Relaxed structures from a DFT study of Sr on As's site in As2Te3 (C2/m)

They can include metastable forms and reference structures, such as a clean host or a free molecule. Learned potentials proposed many of the starting structures, and made any amorphous part.

A periodic cell (As19SrTe30, charge -1), relaxed in r2SCAN+rVV10 with forces of up to 0.12 eV/Å left:
50
Lattice="-0.8559 0 9.9521 7.3066 -10.0542 0.0239 7.3066 10.0542 0.0239" pbc="T T T"
Te 12.773 0.004 0.339
Te 5.419 -5.985 0.354
Te 5.363 -1.99 0.388
Te 5.367 1.997 0.391
Te 5.42 5.992 0.353
As 10.143 -4.127 1.36
As 10.14 4.129 1.363
As 2.799 -1.906 1.545
As 10.298 0.003 1.484
As 2.799 1.912 1.541
Te 7.374 7.958 2.647
Te 7.374 -7.946 2.652
Te 7.518 -3.913 2.701
Te 7.511 3.917 2.699
Te 7.628 0.002 2.755
Te 3.641 0.004 3.326
Te 3.552 -3.995 3.389
Te 11.1 -2.033 3.37
Te 11.096 2.038 3.371
Te 3.56 3.998 3.386
As 8.334 -6.009 4.144
As 8.324 6.014 4.141
As 8.633 -1.998 4.24
As 8.63 2.002 4.238
Sr 0.877 0.007 5.006
As 5.337 -6 5.736
As 5.349 -2.006 5.742
As 12.302 0.005 5.72
As 5.345 2.01 5.743
As 5.335 6.008 5.737
Te 10.165 -4.034 6.566
Te 2.858 -2.075 6.576
Te 2.854 2.075 6.575
Te 10.167 4.04 6.569
Te 9.924 0.005 6.677
Te 6.285 -8.064 7.155
Te 6.366 -3.979 7.231
Te 6.331 0.001 7.245
Te 6.37 3.983 7.227
Te 6.284 8.073 7.153
As 3.628 -4.007 8.613
As 10.861 -2.045 8.606
As 3.572 0.002 8.641
As 10.861 2.054 8.608
As 3.632 4.009 8.608
Te 8.403 -6.024 9.543
Te 8.399 6.026 9.545
Te 1.036 -0.001 9.597
Te 8.38 1.988 9.648
Te 8.381 -1.985 9.65

A periodic cell (As19SrTe30, charge +1), relaxed in r2SCAN+rVV10:
50
Lattice="-0.8559 0 9.9521 7.3066 -10.0542 0.0239 7.3066 10.0542 0.0239" pbc="T T T"
Te 5.651 -2.051 0.093
Te 5.43 -6.075 0.246
Te 12.601 -0.019 0.433
Te 5.345 2.016 0.511
Te 5.411 6.103 0.552
As 3.155 -2.112 1.04
As 2.626 1.947 1.384
As 10.218 4.03 1.438
As 10.112 -4.101 1.492
As 10.063 -0.087 1.482
Te 7.262 -8.01 2.6
Te 7.403 -3.98 2.564
Te 7.404 0.044 2.758
Te 7.635 4.171 2.826
Te 8.058 8.404 2.881
Te 3.936 -4.026 3.232
Te 3.175 -0.187 3.29
Te 10.789 -2.075 3.448
Te 10.989 1.982 3.387
Te 3.426 3.918 3.424
As 8.177 -6.05 4.081
As 8.311 -2.029 4.201
As 8.507 2.06 4.221
As 8.862 6.13 4.333
Sr 0.822 0.286 5.412
As 5.125 -6.093 5.525
As 5.297 -1.974 5.658
As 5.578 2.081 5.794
As 12.296 -0.008 5.866
As 5.504 6.044 5.861
Te 2.837 -2.04 6.538
Te 9.985 4.008 6.506
Te 10.313 -4.086 6.59
Te 3.095 2.19 6.628
Te 9.867 -0.081 6.696
Te 6.246 -4.069 7.002
Te 6.046 -7.978 7.229
Te 6.399 -0.026 7.224
Te 6.292 8.118 7.343
Te 6.535 4.057 7.382
As 3.651 -4.2 8.375
As 3.758 0.164 8.583
As 10.834 -2.11 8.694
As 10.703 1.916 8.708
As 3.697 4.103 8.72
Te 1.145 0.001 9.425
Te 8.408 -5.998 9.521
Te 8.436 5.965 9.509
Te 8.326 -2.099 9.659
Te 8.236 1.979 9.754

A periodic cell (As19SrTe30, charge -1), relaxed in r2SCAN+rVV10:
50
Lattice="-0.8559 0 9.9521 7.3066 -10.0542 0.0239 7.3066 10.0542 0.0239" pbc="T T T"
Te 5.366 -6.123 0.369
Te 5.366 6.126 0.372
Te 12.657 -0.001 0.485
Te 5.523 -2.224 0.562
Te 5.523 2.225 0.564
As 10.115 -3.99 1.437
As 10.125 -0.001 1.378
As 10.113 3.984 1.429
As 2.903 -1.988 1.471
As 2.897 1.99 1.468
Te 7.328 0 2.546
Te 7.429 -4.105 2.704
Te 7.43 4.104 2.701
Te 7.561 -8.005 2.961
Te 7.562 8.002 2.961
Te 3.714 -4.137 3.413
Te 10.817 -1.985 3.397
Te 3.772 -0.001 3.407
Te 10.819 1.98 3.395
Te 3.71 4.135 3.407
As 8.309 -1.988 4.093
As 8.31 1.987 4.091
As 8.589 -5.998 4.401
As 1.321 -0.002 4.374
As 8.59 5.994 4.401
As 5.103 -2.109 5.555
As 5.12 2.108 5.571
As 5.295 -6.038 5.773
As 12.74 -0.002 5.829
As 5.302 6.04 5.782
Te 2.611 -2.157 6.464
Te 10.223 -0.001 6.511
Te 2.619 2.158 6.459
Te 10.146 -3.959 6.654
Te 6.422 -0.006 6.697
Te 10.145 3.956 6.656
Te 6.269 -3.987 7.167
Te 6.273 3.989 7.181
Te 6.359 -8.037 7.295
Te 6.362 8.036 7.302
Sr 3.781 0.001 8.464
As 10.882 -1.972 8.567
As 10.887 1.969 8.565
As 3.634 -4.119 8.662
As 3.636 4.12 8.668
Te 8.353 -1.989 9.552
Te 8.354 1.986 9.553
Te 8.395 -6.054 9.653
Te 8.395 6.051 9.65
Te 0.902 -0.002 9.878

A periodic cell (As19SrTe30, charge +1), relaxed in r2SCAN+rVV10:
50
Lattice="-0.8559 0 9.9521 7.3066 -10.0542 0.0239 7.3066 10.0542 0.0239" pbc="T T T"
Te 12.634 -0.003 0.242
Te 5.385 -6.192 0.307
Te 5.384 6.183 0.309
Te 0.753 -0.012 0.376
Te 5.605 -2.226 0.478
Te 5.606 2.221 0.479
As 10.084 -3.904 1.268
As 10.085 3.896 1.27
As 9.972 -0.005 1.464
As 2.962 -2.262 1.603
As 2.968 2.252 1.602
Te 7.45 -0.004 2.489
Te 7.461 -4.121 2.711
Te 7.463 4.11 2.725
Te 7.774 -8.019 2.935
Te 7.775 8.006 2.942
Te 10.81 -1.978 3.31
Te 10.82 1.966 3.308
Te 3.743 -4.13 3.366
Te 3.945 -0.002 3.428
Te 3.738 4.122 3.368
As 8.332 -2.062 4.117
As 8.343 2.051 4.122
As 1.52 -0.004 4.43
As 8.646 -5.934 4.472
As 8.655 5.925 4.481
As 5.423 -6.025 5.724
As 5.168 -1.981 5.671
As 12.753 -0.007 5.746
As 5.168 1.973 5.673
As 5.432 6.015 5.728
Te 10.203 -3.989 6.446
Te 10.229 -0.007 6.423
Te 10.195 3.98 6.45
Te 2.666 -2.143 6.497
Te 2.664 2.137 6.495
Te 6.351 -3.993 7.177
Te 6.351 3.98 7.184
Te 6.359 -8.06 7.283
Te 5.999 -0.006 7.256
Te 6.363 8.05 7.285
As 10.877 -2.032 8.365
As 10.878 2.02 8.361
As 3.764 -4.073 8.684
As 3.76 4.067 8.682
Sr 2.972 -0.001 8.914
Te 8.311 -2.032 9.432
Te 8.312 2.023 9.433
Te 8.457 -6.081 9.632
Te 8.459 6.072 9.633

A periodic cell (As19SrTe30, charge +1), relaxed in HSE06:
50
Lattice="-0.8559 0 9.9521 7.3066 -10.0542 0.0239 7.3066 10.0542 0.0239" pbc="T T T"
Te 12.662 -0.004 0.188
Te 5.372 -6.186 0.283
Te 5.37 6.178 0.286
Te 0.741 -0.009 0.432
Te 5.586 -2.239 0.46
Te 5.588 2.233 0.462
As 10.094 -3.896 1.262
As 10.096 3.887 1.262
As 10.003 -0.005 1.459
As 2.962 -2.286 1.608
As 2.968 2.274 1.609
Te 7.496 -0.002 2.468
Te 7.489 -4.126 2.716
Te 7.493 4.114 2.727
Te 7.805 -8.005 2.964
Te 7.807 7.993 2.968
Te 10.807 -1.979 3.294
Te 10.814 1.968 3.292
Te 3.738 -4.127 3.377
Te 3.953 -0.002 3.42
Te 3.734 4.12 3.376
As 8.342 -2.048 4.085
As 8.352 2.038 4.092
As 1.56 -0.004 4.424
As 8.652 -5.919 4.466
As 8.658 5.911 4.473
As 5.402 -6.034 5.737
As 5.145 -1.989 5.682
As 5.143 1.981 5.684
As 5.41 6.023 5.74
As 12.748 -0.007 5.781
Te 10.199 -3.982 6.441
Te 10.242 -0.006 6.437
Te 10.192 3.972 6.442
Te 2.672 -2.162 6.491
Te 2.67 2.157 6.491
Te 6.322 -3.99 7.165
Te 6.324 3.977 7.171
Te 6.328 -8.054 7.29
Te 5.939 -0.005 7.268
Te 6.33 8.043 7.294
As 10.868 -2.051 8.355
As 10.869 2.038 8.352
As 3.759 -4.077 8.706
As 3.757 4.07 8.706
Sr 2.957 -0.002 8.879
Te 8.336 -2.037 9.45
Te 8.335 2.028 9.451
Te 8.469 -6.081 9.656
Te 8.47 6.071 9.654

A periodic cell (As19SrTe30, charge -1), relaxed in HSE06:
50
Lattice="-0.8559 0 9.9521 7.3066 -10.0542 0.0239 7.3066 10.0542 0.0239" pbc="T T T"
Te 5.35 -6.117 0.366
Te 5.349 6.119 0.371
Te 5.487 -2.228 0.548
Te 12.65 -0.001 0.47
Te 5.488 2.229 0.549
As 10.129 -3.984 1.446
As 10.138 -0.001 1.365
As 10.128 3.978 1.436
As 2.912 -2.006 1.473
As 2.907 2.008 1.468
Te 7.342 0 2.536
Te 7.455 -4.114 2.704
Te 7.457 4.115 2.703
Te 7.606 -8.011 2.959
Te 7.607 8.007 2.959
Te 3.71 -4.162 3.409
Te 10.793 -1.974 3.391
Te 3.774 -0.001 3.399
Te 10.795 1.971 3.389
Te 3.705 4.16 3.401
As 8.302 -1.99 4.074
As 8.304 1.989 4.073
As 8.598 -5.995 4.382
As 1.351 -0.002 4.368
As 8.599 5.992 4.384
As 5.091 -2.125 5.534
As 5.107 2.125 5.548
As 5.285 -6.05 5.785
As 5.294 6.05 5.796
As 12.741 -0.002 5.865
Te 2.632 -2.173 6.445
Te 2.64 2.175 6.439
Te 10.243 -0.001 6.535
Te 10.154 -3.956 6.672
Te 6.361 -0.003 6.663
Te 10.15 3.953 6.674
Te 6.251 -3.985 7.143
Te 6.256 3.985 7.161
Te 6.346 -8.024 7.309
Te 6.349 8.024 7.316
Sr 3.735 0.001 8.453
As 10.874 -1.973 8.577
As 10.88 1.971 8.574
As 3.624 -4.134 8.683
As 3.627 4.134 8.688
Te 8.374 -1.993 9.564
Te 8.378 1.99 9.565
Te 8.411 -6.052 9.673
Te 8.41 6.049 9.67
Te 0.912 -0.003 9.941

A periodic cell (As19SrTe30, charge +1), relaxed in DD-RSH-CAM:
50
Lattice="-0.8559 0 9.9521 7.3066 -10.0542 0.0239 7.3066 10.0542 0.0239" pbc="T T T"
Te 12.653 -0.004 0.205
Te 5.384 -6.193 0.289
Te 5.382 6.184 0.293
Te 0.747 -0.009 0.417
Te 5.615 -2.228 0.462
Te 5.617 2.222 0.465
As 10.081 -3.902 1.273
As 10.084 3.893 1.272
As 9.985 -0.005 1.446
As 2.962 -2.275 1.607
As 2.968 2.263 1.609
Te 7.465 -0.001 2.479
Te 7.477 -4.13 2.704
Te 7.481 4.117 2.714
Te 7.81 -8.012 2.961
Te 7.811 7.998 2.964
Te 10.799 -1.982 3.298
Te 10.806 1.972 3.297
Te 3.754 -4.133 3.381
Te 3.971 -0.002 3.444
Te 3.749 4.126 3.38
As 8.325 -2.056 4.098
As 8.335 2.046 4.107
As 1.562 -0.004 4.449
As 8.652 -5.923 4.482
As 8.659 5.914 4.49
As 5.412 -6.029 5.728
As 5.134 -1.983 5.661
As 5.132 1.976 5.663
As 5.422 6.017 5.733
As 12.768 -0.007 5.765
Te 10.195 -3.991 6.442
Te 10.246 -0.006 6.41
Te 10.187 3.98 6.444
Te 2.648 -2.164 6.49
Te 2.645 2.159 6.49
Te 6.335 -3.98 7.166
Te 6.336 3.967 7.173
Te 6.338 -8.057 7.302
Te 5.93 -0.004 7.266
Te 6.341 8.046 7.305
As 10.877 2.031 8.349
As 10.877 -2.043 8.353
As 3.776 -4.084 8.696
As 3.774 4.076 8.696
Sr 2.962 -0.001 8.883
Te 8.316 -2.038 9.441
Te 8.315 2.028 9.443
Te 8.464 -6.085 9.648
Te 8.465 6.076 9.645

A periodic cell (As19SrTe30, charge -1), relaxed in DD-RSH-CAM:
50
Lattice="-0.8559 0 9.9521 7.3066 -10.0542 0.0239 7.3066 10.0542 0.0239" pbc="T T T"
Te 5.366 -6.129 0.376
Te 5.365 6.131 0.38
Te 5.522 -2.215 0.541
Te 12.655 -0.001 0.498
Te 5.523 2.217 0.545
As 10.112 -3.964 1.44
As 10.118 -0.002 1.379
As 10.11 3.955 1.43
As 2.906 -2.013 1.476
As 2.902 2.016 1.474
Te 7.325 0 2.508
Te 7.441 -4.113 2.674
Te 7.443 4.114 2.673
Te 7.621 -8.006 2.971
Te 7.624 8.001 2.974
Te 3.732 -4.161 3.417
Te 10.773 -1.975 3.414
Te 3.816 -0.002 3.409
Te 10.777 1.97 3.411
Te 3.726 4.159 3.408
As 8.262 -1.991 4.078
As 8.266 1.991 4.076
As 8.604 -5.986 4.405
As 1.387 -0.002 4.408
As 8.607 5.981 4.408
As 5.052 -2.102 5.493
As 5.068 2.101 5.51
As 5.285 -6.045 5.773
As 5.297 6.048 5.786
As 12.782 -0.003 5.87
Te 2.579 -2.172 6.443
Te 2.586 2.175 6.439
Te 10.268 -0.002 6.527
Te 6.359 -0.003 6.649
Te 10.148 -3.954 6.674
Te 10.143 3.95 6.677
Te 6.243 -3.97 7.12
Te 6.247 3.97 7.139
Te 6.363 -8.016 7.328
Te 6.369 8.017 7.338
Sr 3.734 0.003 8.455
As 10.896 -1.958 8.581
As 10.901 1.956 8.577
As 3.655 -4.137 8.676
As 3.656 4.138 8.684
Te 8.365 -1.985 9.553
Te 8.367 1.982 9.554
Te 8.415 -6.05 9.67
Te 8.416 6.046 9.669
Te 0.881 -0.004 9.941
